| crystal | space group | system | functional | atomic volume [Å3/atom] | experimental value |
|---|---|---|---|---|---|
| Mn3P | I-4, #82 | uniaxial strain ε = +1.6% along [001] | PBEsol | 11 | unstrained Mn3P (I-4): volume 12.13 Å³/atom (diffraction) |
| SiSn | P-3m1, #164 | - | HSE06 | 27 | - |
| Nb4Ta5 | I4/mmm, #139 | uniaxial strain ε = +3% along [001] | PET-MAD-S 1.6 (machine-learned potential) | 18 | - |
| C6F15P | R-3 | at 4.5 GPa | rVV10 | 11 | C6F15P (R-3) at ambient pressure: volume 12.85 Å³/atom (100 K, diffraction) |
| ScAg2O4 | I41/a | - | MACE-MPA-0 (machine-learned potential) | 12 | - |
| CoTaScSi2 | C2/m, #12 | P = 4 GPa | r2SCAN | 14 | - |
| C5H4N2O2 | P2_1/m, #11 | uniaxial strain ε = -3% along [010] | optB88-vdW | 9 | unstrained C5H4N2O2 (P21/m): volume 10.17 Å³/atom (293 K, diffraction) |
| KTaO3 | Pm-3m | - | B3LYP | 13 | volume 12.69 Å³/atom (298 K, diffraction) |